We ran r2SCAN0 on SrCaZr7O16 (R3) and found that its net magnetic moment is 0.00 μB per atom.
When NiPdGe2 (Pmc21) is calculated with r²SCAN, the net magnetic moment is 0.00 μB per atom.
When Mn9Co7 (Pm-3m) is calculated with r²SCAN, the bulk modulus is 172 GPa.
When Zr3CoSi3 (C2/m) is calculated with r²SCAN, the elongation of the equilibrium shape is 1.05, the flatness of the equilibrium shape is 1.06, the share of the equilibrium shape on its main form of face is 16 %, the mean surface energy of the equilibrium shape is 2.027 J/m², the formation energy of a 5 nm particle is -0.658 eV per atom and the sphericity of the equilibrium shape is 0.95.
We ran r2SCAN+rVV10 on ZnTiNb2O8 (C2/c) and found that its density is 5.40 g/cm³, its energy above competing phases is 3 meV/atom and its cohesive energy is 6.42 eV/atom.
When DyScSb (001) (P4/nmm) is calculated with r²SCAN, the work function is 2.67 eV.
When orthorhombic perovskite barium hafnium sulfide (101) is calculated with r2SCAN+rVV10 (remark: may be polar), the surface energy is 0.78 J/m².
When CsSbTeO6 (Imma) is calculated with HSE06, the calculated least direct gap is 3.08 eV, the calculated band gap with spin-orbit coupling is 2.70 eV, the density is 5.96 g/cm³ and the energy above competing phases is -77 meV/atom.
We ran r²SCAN on Sc6GeS3 (131) (C2/m) and found that its surface energy is 0.81 J/m².
When CrTi2O5 (P-1) is calculated with r2SCAN+U+rVV10, the formation energy is -2.98 eV per atom.
We ran r²SCAN on the (101) surface of Sr3Al2O6 (P1) and found that its surface energy is 1.03 J/m².
We ran r²SCAN on MgOsO4 (P21/c) and found that its formation energy is -1.73 eV per atom.
In the lab, KSbO3 (R-3) shows a volume of 15.11 Å³/atom (diffraction). We ran optB86b-vdW on KSbO3 (R-3) and found that its volume is 15.6 Å³ per atom.
When Y2Ni2In (100) (P4/mbm) (no spin) is calculated with r²SCAN, the surface energy is 1.43 J/m².
We ran r²SCAN on LaRhGe2 (Cmcm) and found that its shear modulus is 43 GPa and its Young's modulus is 114 GPa.
When Pr2CuAg (001) (P4/mmm) is calculated with r²SCAN, the surface energy is 1.07 J/m².
We ran HSE06 on GeSiSe3 (C2/m) and found that its calculated band gap is 1.42 eV.
When Sc5O2 (C2/c) is calculated with r2SCAN+rVV10, the largest atomic moment is 0.27 μB, the magnetisation is 0.00 T, the size of the spin polarisation at Fermi level is 0.00 % and the lead of parallel spins over the best other order is -43 meV per magnetic atom.
We ran r2SCANh on calcite-type indium(III) borate and found that its calculated least direct gap is 5.06 eV, its density is 5.54 g/cm³ and its energy above competing phases is -96 meV/atom.
We ran r2SCAN+rVV10, for its lowest face on Ge4AsTe5 (Immm) and found that its surface energy is 0.33 J/m².
When the (110) surface of Heusler Co2FeSn (Fm-3m) (slab: large) is calculated with RPBE, the adsorption energy of O by RPBE is -0.078 eV.
We ran r2SCAN+rVV10 on Ca2IrB (R3m) and found that its density is 5.26 g/cm³, its energy above competing phases is 36 meV/atom, its cohesive energy is 5.00 eV/atom and its states at Fermi level is 0.55 per eV per atom.
When B2 LuCd is calculated with RPA on RPBE's orbitals, for r2SCAN's lowest face, the surface energy by the RPA is 1.20 J/m².
When spinel nickel orthogermanate is calculated with r2SCAN+U, the mean linear thermal expansion at 300 K in the full quasi-harmonic approximation by r2SCAN+U is 6.1 10⁻⁶/K and the share of the positive part of the expansion at 300 K that modes with a negative Grüneisen parameter cancel, by r2SCAN+U is 0.00 %.